Simulation summary

At the HSE06 level, tetragonal InZn₂Sc₃ [P4/mmm] shows a calculated Eg of 0.00 eV.
According to PBEsol+DMFT, tetragonal Ga₃Mn₂ [P4/m] has a calculated Eg of 0.00 eV.
According to LDA, La2CuCoGe4 [Pm] has a calculated Eg of 0.00 eV.
According to HSE06+D3, trigonal TiZrHfSe₆ [P312] has a calculated Eg of 0.69 eV.
According to r2SCAN, monoclinic AlKTe₂ [C2/c] has a calculated Eg of 2.59 eV.
At the evGW0@r2SCAN level, monoclinic AgScSr₂Te₄ [P2/m] shows a calculated Eg of 1.56 eV.
At the HSE06 level, orthorhombic MgCaGe [Pnma] shows a calculated Eg of 0.28 eV.
At the SG4 level, monoclinic In₂ZnCu₂Se₅ [Cm] shows a calculated Eg of 0.00 eV.
At the PBE0-1/3 level, monoclinic TaI₃Br [C2/m] shows a calculated Eg of 2.21 eV.
At the HSE06 level, a (101)-oriented surface of tetragonal PdNb [P4/mmm] (13.8 Å film) shows a calculated Eg of 0.00 eV.
According to r2SCAN, a (110)-oriented surface of cubic InRh₂Mg [Fm3̄m] (6.6 Å film) has a calculated Eg of 0.00 eV.
According to r2SCAN, a (100)-oriented surface of orthorhombic BiSb₃Te₆ [Imm2] (6.5 Å film) has a calculated Eg of 0.00 eV. As measured, bulk BiSb3Te6 (alloy, R-3m) has a band gap of 0.17 eV (FTIR absorption edge).
According to HSE06, orthorhombic GaAlPt₄ [Pmc2₁] has a calculated Eg of 0.00 eV.
According to HSE06, rhombohedral SnZn₂GeO₆ [R3] has a calculated Eg of 3.36 eV.
At the HISS level, a thin (101̄1)-oriented layer of SiO₂ (about 14 Å thick, with S for the outermost O) shows a calculated Eg of 2.89 eV.
According to PBEsol, a (101)-oriented surface of tetragonal PtTe [P4₂/mmc] (13.6 Å film) has a calculated Eg of 0.00 eV. Experimentally, bulk PtTe (R-3m) has a band gap of 0 eV (a metal, no gap).
At the HSE03 level, cubic AgTa [Pm3̄m] shows a calculated Eg of 0.00 eV.
At the LDA level, a (110)-oriented surface of monoclinic Ba₂GeO₂Te₂ [P2₁/m] (9.3 Å film) shows a calculated Eg of 0.84 eV.
According to LDA, a (110)-oriented surface of tetragonal Al₃AuRu₂ [P4/mmm] (6.5 Å film) has a calculated Eg of 0.00 eV.
At the mBEEF level, a (101̄1)-oriented surface of rhombohedral SnKF₃ [R3̄] (21.4 Å film) shows a calculated Eg of 4.17 eV.
At the HSE06 level, hexagonal BaBr₂ shows a calculated Eg of 5.01 eV.
According to HSE06, a (010)-oriented surface of monoclinic Ca₂N₂I [C2/c] (6.1 Å film) has a calculated Eg of 0.00 eV.
According to r2SCAN, a (100)-oriented surface of tetragonal Zn₂Rh₂Mg [P4/mbm] (3.4 Å film) has a calculated Eg of 0.00 eV.
At the HSE06 level, the (100) surface of LaTiAlGe2 [I-4m2] (10.2 Å film) shows a calculated Eg of 0.00 eV.